Calculations on Al3 Co2 Cu1 W2 (#47) (-1.5% biaxial strain in the (100) plane) with PBE yield a longest W–X distance (X = first-shell neighbor) of 2.709 Å and a lattice strain Δd/d0 of the (100) planes of 2.104 %. With PBEsol, we obtain for wurtzite GaSb (P63mc) an atomic volume of 29 Å3/atom. With PBEsol, we obtain for zincblende GeC a relative energy vs. the Cm polymorph of -393.2 meV atom⁻¹. Calculations on hcp Mg (-1.2% biaxial strain in the (11-20) plane) with MACE-MPA-0 (machine-learned potential) yield a lowest q = 0 optical phonon frequency ν_opt (minus sign if imaginary) of 121.1 cm^-1. With MACE-MPA-0+D3(BJ) (machine-learned potential), we obtain for Bi1 C2 Ta1 (#160) (remark: doubtful: it relaxed to a cell whose proportions differ from the given one's by over 8%) an elastic modulus C11 of 176.2 GPa, an elastic modulus C12 of 101.9 GPa, an elastic modulus C13 of 84.83 GPa, an elastic modulus C33 of 187.3 GPa and an elastic modulus C44 of -9.79 GPa. With LDA, we obtain for O3 Si1 Zn1 (#72) (started as Ibam) a calculated smallest direct gap of 3.706 eV. With GLLB-SC, we obtain for Al2 Ga1 In1 P4 (#6) (+1.5% uniaxial strain along [010]) a calculated energy band gap of 2.5 eV. With PBE, we obtain for a sheet of InAsS4 (+4% biaxial strain in its plane) a work function of 6.4 eV. With PBE, we obtain for FeCoHfSi2 (Pbcm) a cell parameter a of 7.387 Å, a b of 6.964 Å and a c-axis length of 5.064 Å. With LDA, we obtain for Cd1 O6 Sn5 (#8) a hole effective mass (harmonic mean over directions) of 1.056 mₑ, a shear modulus (VRH average) of 23.33 GPa, a VRH Young's modulus of 61.36 GPa, a ν_VRH of 0.315 and a polycrystalline longitudinal sound velocity of 3.600 km s⁻¹. Calculations on Cd1 Pb1 S1 Se1 (#160) with vdW-DF-C09 (remark: without LO-TO splitting) yield a top zone-centre optical mode of 209 cm^-1. With PBE, we obtain for C4 Si3 Ta1 (#156) a density of states N(E) averaged over approximately EF ± 0.4 eV of 0.151 states/eV per atom. Calculations on Al2 Lu1 O6 Y1 (#51) (Pmma order with 67% unlike pairs) with PBE yield a configurational energy (Imm2 ordering taken as zero) of 1.976 meV atom⁻¹ and a hole effective mass (harmonic mean over directions) of 1.060 mₑ. With CHGNet 0.3.0 (machine-learned potential), we obtain for O5 Ta1 V1 (#129) an atomic volume of 14 Å3/atom. Experiment gives O5 Ta1 V1 (Pnma) a volume of 16.19 Å³/atom (diffraction). With PBEsol, we obtain for ordered Zr₀.₂₅Ti₀.₇₅O₂ (#10) a hole effective mass (harmonic mean over directions) of 2.359 mₑ. Calculations on MnP-type ZrTe (+1% uniaxial strain along [100]) with PBE yield an atomic volume of 25 Å3/atom. Measurements on unstrained ZrTe (Pnma) find a volume of 24.20 Å³/atom (293 K, diffraction). Calculations on Cl2 H1 Na1 Zn1 (#47) (at 10 GPa) with PBE yield an atomic volume of 15 Å3/atom. Calculations on CaF2-type NiSi₂ with PBE yield a lowest q = 0 optical phonon frequency ν_opt (minus sign if imaginary) of 297.2 cm^-1. With PBEsol, we obtain for C1 Na2 Se1 Zn2 (#99) (+3% uniaxial strain along [110], other dimensions held) an electron effective mass of 0.11 mₑ. With PET-OMAD-S+D3(BJ) (machine-learned potential), we obtain for a two-dimensional crystal of Pt1 Se4 Sn1 (+2.4% uniaxial strain in its plane, at right angles to a shortest lattice vector) a lowest q = 0 optical phonon frequency ν_opt (minus sign if imaginary) of 74.48 cm^-1. With PBE+D3(BJ), we obtain for Cr1 Mo1 O6 (#6) (remark: doubtful) a hole effective mass (harmonic mean over directions) of 2.185 mₑ. With LDA, we obtain for Al1 Ga1 In4 S3 Se3 (#8) (at 1.5 GPa) a hole effective mass (harmonic mean over directions) of 0.297 mₑ. Calculations on cubic Mg₂Sn (at 3 GPa) with r²SCAN yield a cell parameter a of 6.623 Å, a D_calc of 3.825 g/cm^3, an average nearest-neighbor distance of 2.868 Å, a shortest bond length from Mg to its first coordination sphere of 2.868 Å, a longest Mg–X distance (X = first-shell neighbor) of 2.868 Å and a relative volume change of -5.542 %. Measurements on Mg2Sn (antifluorite, Fm-3m) at ambient pressure find a density of 3.57 g/cm³. Measurements on Mg2Sn (cubic, Fm-3m) at ambient pressure find a = 6.779 Å. With PBE, we obtain for Ca1 O6 Sn2 Sr1 (#225) (at 5 GPa) a calculated smallest direct gap of 1.792 eV.